DFT results

TaNbC2 (space group P4/mmm, #123) by PBEsol -> lattice constant a 3.145 Å, lattice parameter c 4.441 Å, density ρ 11.26 g cm⁻³, average distance from each atom to its closest neighbor 2.221 Å, minimum distance between any two atoms 2.221 Å
HfSnO4 (space group P21/m, #11) by LDA -> lattice constant a 5.842 Å, lattice constant b 3.422 Å, lattice parameter c 7.127 Å
antimony telluride (Sb2Te3) (space group Immm, #71) by PBEsol -> lattice constant a 4.303 Å, lattice constant b 6.238 Å, lattice parameter c 22.80 Å, density ρ 6.799 g cm⁻³, average distance from each atom to its closest neighbor 3.068 Å, minimum distance between any two atoms 3.027 Å [experiment: Sb2Te3 (R-3m): density 6.49 g/cm³]
Mo2S3Se (space group P3m1, #156) by PBE+D3(BJ) -> lattice constant a 3.179 Å, lattice parameter c 12.23 Å
MgCu2SiSe4 (space group Pmn21, #31) by PBEsol -> lattice constant a 7.939 Å, lattice constant b 6.731 Å, lattice parameter c 6.478 Å, density ρ 4.752 g cm⁻³, average distance from each atom to its closest neighbor 2.355 Å, average distance from Mg to its 4 nearest neighbors 2.590 Å [experiment: a = 7.953, b = 6.797, c = 6.507 Å (293 K, diffraction, on the paper's own axes), density 4.676 g/cm³ (orthorhombic, single crystal, calculated from X-ray cell)]
Laves phase RbBi2, substitutional Cd on the Bi site (Cd(Bi)), 25% Cd by r2SCAN -> lattice constant a 9.472 Å, ⟨d_NN⟩ (dopant site, 6-fold coordination) 3.239 Å, volume change per atom -5.918 %
MgCd3Zn2S6 (space group P3m1, #156), substitutional Al on the Zn site (Al(Zn)) (site 2 of 2), 1 in 6 by PBE -> lattice constant a 4.062 Å, lattice parameter c 20.01 Å, ⟨d_NN⟩ (dopant site, 4-fold coordination) 2.337 Å, volume change per atom 1.151 %
Ge7Si (space group Pmn21, #31) by PBEsol -> lattice constant a 3.981 Å, lattice constant b 13.09 Å, lattice parameter c 6.871 Å
GeTiO3 (space group R-3) by rev-vdW-DF2 -> lattice constant a 5.012 Å, lattice parameter c 19.44 Å, density ρ 3.970 g cm⁻³, average distance from each atom to its closest neighbor 1.956 Å, average layer-to-layer distance 6.479 Å
hcp magnesium by LDA -> lattice constant a 3.138 Å, lattice parameter c 5.090 Å, density ρ 1.859 g cm⁻³, average distance from each atom to its closest neighbor 3.124 Å, average distance from Mg to its 12 nearest neighbors 3.131 Å [experiment: a = 3.209, c = 5.21 Å (298 K), density 1.7 g/cm³ (hcp, 293 K)]
thorium digermanide (ThGe2) (space group I41/amd, #141) by r2SCAN -> lattice constant a 4.039 Å, lattice parameter c 16.86 Å, density ρ 9.112 g cm⁻³, average distance from each atom to its closest neighbor 2.733 Å, minimum distance between any two atoms 2.519 Å [experiment: a = 4.133, c = 14.202 Å (α, Cc (ThSi2 type)); ThGe2 (orthorhombic): density 8.64 g/cm³]
monoclinic LiYO2 (space group P21/c, #14) by PBE -> lattice constant a 6.248 Å, lattice constant b 6.130 Å, lattice parameter c 6.347 Å [experiment: a = 6.116, b = 6.189, c = 6.197 Å (structure determination, on the paper's own axes)]
SrIn2As2 (space group P63/mmc, #194), substitutional P on the As site (P(As)), 1 in 12 by r2SCAN -> lattice constant a 4.240 Å, lattice parameter c 18.21 Å, ⟨d_NN⟩ (dopant site, 3-fold coordination) 2.653 Å, volume change per atom -0.753 %
NbWS4 (space group P-6m2, #187), substitutional Se on the S site (Se(S)) (next to 3 Nb), 1 in 16 by PBE+D3(BJ) -> lattice constant a 3.230 Å, lattice parameter c 12.06 Å, ⟨d_NN⟩ (dopant site, 3-fold coordination) 2.575 Å, volume change per atom 0.955 %
InGaSeTe (space group P3m1, #156) by PBE+D3(BJ) -> lattice constant a 4.055 Å, lattice parameter c 16.70 Å
SnPbGe2 (space group P-4m2) by PBE -> lattice constant a 4.478 Å, lattice parameter c 6.341 Å
mercury (Hg) (space group Im-3m, #229) by PBE -> lattice constant a 3.888 Å, density ρ 11.34 g cm⁻³, average distance from each atom to its closest neighbor 3.367 Å, minimum distance between any two atoms 3.367 Å [experiment: Hg (rhombohedral, R-3m): density 14.2 g/cm³ (220 K)]
Al4As3Sb (space group Cm, #8) by PBE -> lattice constant a 13.73 Å, lattice constant b 4.144 Å, lattice parameter c 7.173 Å, density ρ 3.756 g cm⁻³, average distance from each atom to its closest neighbor 2.504 Å, angle between the a and c axes of the conventional cell 100.1 °
HfZr2TiN4 (space group Pmm2, #25), substitutional Bi on the Zr site (Bi(Zr)) (site 2 of 2), 25% Bi by PBE -> lattice constant a 3.253 Å, lattice constant b 4.575 Å, lattice parameter c 6.490 Å, ⟨d_NN⟩ (dopant site, 6-fold coordination) 2.401 Å, volume change per atom 5.375 %
NbWTe4, 2D slab by PBEsol -> lattice constant a 3.533 Å, lattice constant b 6.126 Å, average distance from each atom to its closest neighbor 2.729 Å, z_max − z_min of the atomic positions 3.838 Å, average distance from Te to its 3 nearest neighbors 2.753 Å
ε-ditungsten carbide, substitutional S on the C site (S(C)) (site 2 of 2), 1 in 9 by PBEsol -> lattice constant a 5.273 Å, lattice parameter c 4.757 Å, ⟨d_NN⟩ (dopant site, 6-fold coordination) 2.292 Å, volume change per atom 2.975 %
YRh2Si2 (space group I4/mmm, #139) by r2SCAN -> lattice constant a 4.042 Å, lattice parameter c 9.948 Å [experiment: a = 4.018, c = 9.897 Å (powder, X-ray diffraction)]
L10 CoNi by PBEsol -> lattice constant a 2.424 Å, lattice parameter c 3.530 Å, density ρ 9.412 g cm⁻³, average distance from each atom to its closest neighbor 2.424 Å, minimum distance between any two atoms 2.424 Å
Pb3ZrTi2O9 (space group P4mm, #99), substitutional Au on the Pb site (Au(Pb)) (site 3 of 3), 1 in 6 by PBE -> lattice constant a 3.860 Å, lattice parameter c 14.97 Å, ⟨d_NN⟩ (dopant site, 4-fold coordination) 2.171 Å, volume change per atom 2.657 %
MoVS2Se2 (space group P-6m2, #187), substitutional I on the S site (I(S)), 1 in 8 by PBE+D3(BJ) -> lattice constant a 3.230 Å, lattice parameter c 12.43 Å, ⟨d_NN⟩ (dopant site, 3-fold coordination) 2.710 Å, volume change per atom 4.436 %
LiTi2O4 (space group I41/amd, #141), substitutional Na on the Li site (Na(Li)), 1 in 4 by PBE -> lattice constant a 6.021 Å, lattice parameter c 8.525 Å, ⟨d_NN⟩ (dopant site, 4-fold coordination) 2.131 Å, volume change per atom 2.477 %
Sc2InN3 (space group C2/m, #12) by PBE -> lattice constant a 5.622 Å, lattice constant b 9.731 Å, lattice parameter c 5.592 Å, density ρ 5.689 g cm⁻³, average distance from each atom to its closest neighbor 2.255 Å, angle between the a and c axes of the conventional cell 109.7 °
rhombohedral BiAlO3 by PBE -> lattice constant a 5.427 Å, lattice parameter c 13.48 Å, density ρ 8.228 g cm⁻³, average distance from each atom to its closest neighbor 1.985 Å, minimum distance between any two atoms 1.897 Å [experiment: a = 5.375, c = 13.393 Å (trigonal), density 8.201 g/cm³ (perovskite, from unit-cell volume)]
Sn3SiGeC3 (space group P3m1, #156) by rev-vdW-DF2 -> lattice constant a 3.265 Å, lattice parameter c 14.94 Å, density ρ 5.935 g cm⁻³, average distance from each atom to its closest neighbor 2.048 Å, average layer-to-layer distance 14.94 Å
Ga4P3As (space group Amm2, #38) by PBE -> lattice constant a 3.935 Å, lattice constant b 7.870 Å, lattice parameter c 11.12 Å
Ta2PdS6, sheet by PBEsol -> lattice constant a 3.234 Å, lattice constant b 18.01 Å, average distance from each atom to its closest neighbor 2.391 Å, z_max − z_min of the atomic positions 3.650 Å, average distance from Ta to its 7 nearest neighbors 2.489 Å
Zn2SnSiO6 (space group R3, #146) by PBEsol -> lattice constant a 5.078 Å, lattice parameter c 13.68 Å, density ρ 6.090 g cm⁻³, average distance from each atom to its closest neighbor 1.875 Å, average distance from Zn to its 3 nearest neighbors 2.005 Å